Sc2TiSiO7 [Cm]
functional: GGA-PBE
cell volume per atom: 12.6 Å3/atom

B3 ZnO
functional: GGA-PBE
cell volume per atom: 12.3 Å3/atom
experiment: ZnO (P63mc): volume = 11.80 Å³/atom (diffraction)